Calculated properties

[PBE] ZnO (Pnma): magnetic moment = 0.0 μB per atom [observed: ZnO (P63mc): saturation moment per atom 0.0045 μB (298 K, defect-induced magnetism, 480 nm thick film, maximum versus thickness; bulk is diamagnetic, SQUID magnetometry)]
[PBEsol+DMFT at 600 K with U = 5 eV, paramagnetic] Li2FeO3 (Cc), u: 5.0, double counting: following, kelvin: 600: max. long-lived local moment mz (DMFT, PM phase) = 3.7 μ_B, largest single-axis instantaneous local moment from dynamical mean-field theory = 3.86 μ_B
[r2SCAN+rVV10] trigonal Ga2SnTeSe2 (P3m1, trigonal): formation energy = -0.5 eV per atom
[r²SCAN] monoclinic niobium gallium silicide NbGaSi (C2/c, monoclinic): formation energy = -0.4 eV per atom
[r²SCAN] orthorhombic osmium beryllium silicide Os4Be2Si3 (Amm2, orthorhombic): formation energy = -0.4 eV per atom
[r²SCAN] tetragonal lithium manganese nitride Li5Mn6N6 (I4/mmm, tetragonal): mass per unit volume = 3.82 g cm⁻³, energy above the convex hull of competing phases = 109 meV per atom, cohesive energy (E_coh) = 3.79 eV per atom, N(EF) = 0.35 per eV per atom
[PBE] B1 lanthanum arsenide: V/N = 30 Å³ per atom [observed: volume 28.72 Å³/atom (diffraction)]
[HSE06] rhombohedral Sr3Ge2O4Se3 (R3m, rhombohedral): calculated band gap = 3.4 eV [observed: band gap 2.96 eV (trigonal)]
[r²SCAN] ThFe8Ga4 (I4/mmm): magnetic moment = 1.5 μB per atom
[r2SCAN+rVV10] rhombohedral CrAsTe3 (R3m, rhombohedral): formation energy = -0.2 eV per atom
[PBE] rock salt tin selenide: mass per unit volume = 5.91 g cm⁻³, energy above the convex hull of competing phases = -122 meV per atom, cohesive energy (E_coh) = 3.33 eV per atom, N(EF) = 0.01 per eV per atom [observed: SnSe (Pnma): cohesive energy 619 kJ/mol (heats of formation); SnSe (orthorhombic, Pnma): density 6.179 g/cm³ (300 K)]
[r2SCAN+U] tetragonal sodium manganese iron oxide NaMn2FeO4 (I-42m, tetragonal): formation energy = -1.9 eV per atom
[G₀W₀@HSE06] NiO (Fm-3m), start: HSE06: HSE06+G0W0 band gap = 5.00 eV, minimum spin-conserving direct band gap (HSE06+G0W0) = 5.37 eV, splitting between majority- and minority-spin conduction band edges in HSE06-based G0W0 = 0.00 eV, splitting between majority- and minority-spin valence band edges in HSE06-based G0W0 = 0.00 eV [observed: band gap 3.55 eV (dip-coated, fired at 400 C)]
[r²SCAN] trigonal niobium lead selenide NbPb8Se (P3m1, trigonal): magnetic moment = 0.0 μB per atom
[PBE] cubic Rh3Sn intermetallic (Pm-3m, cubic): magnetic moment = 0.0 μB per atom
[r²SCAN] orthorhombic YPtCd2 intermetallic (Cmcm, orthorhombic): V/N = 22 Å³ per atom